Computed values

| Formula | Space group | expt. | Functional | Heat of formation [eV atom⁻¹] |
|---|---|---|---|---|
| monoclinic LiYbW$_{2}$O$_{8}$ | P2/c | - | r²SCANh | -2.7 |
| gamma-Ge3N4 | Fd-3m | Ge3N4 (phase not stated): formation enthalpy -65.3 kJ/mol (298 K) | r²SCAN+rVV10 | -0.1 |
| Aurivillius-phase strontium bismuth niobium oxide | Cmc2$_{1}$ | - | r²SCAN+D3 | -2.5 |
| Cu2O(SO4) | C2/m | formation enthalpy -927.6 kJ/mol, or -1.202 eV/atom (298 K) | PET-OMATPES (a learned potential that was trained on r²SCAN), at its own relaxed structure and not DFT's | -1.1 |
| alpha-caesium chloride | Pm-3m | formation enthalpy -433 kJ/mol (CsCl type, 298 K) | vdW-DF-cx | -2.2 |
| rock salt rubidium bromide | - | formation enthalpy -389.2 kJ/mol (298 K, thermochemical table) | HSE06+D3 | -2.0 |
| Pd2ZrGa | Fm-3m | - | rVV10 | -0.7 |
| triclinic TlInP$_{2}$Se$_{6}$ | P-1 | - | revTPSS | -0.3 |
| Rh2TiSn | I4/mmm | - | PET-OMATPES (a learned potential that was trained on r²SCAN), at its own relaxed structure and not DFT's | -0.8 |
| B2 ZrRu | - | formation enthalpy -137 kJ/mol (calorimetry) | r²SCAN | -0.7 |
| gamma′-trinickel aluminide | - | formation enthalpy -0.4198 eV/atom (solution calorimetry) | r²SCAN+D3 | -0.4 |
| BeTe | F-43m | - | BLYP | -0.5 |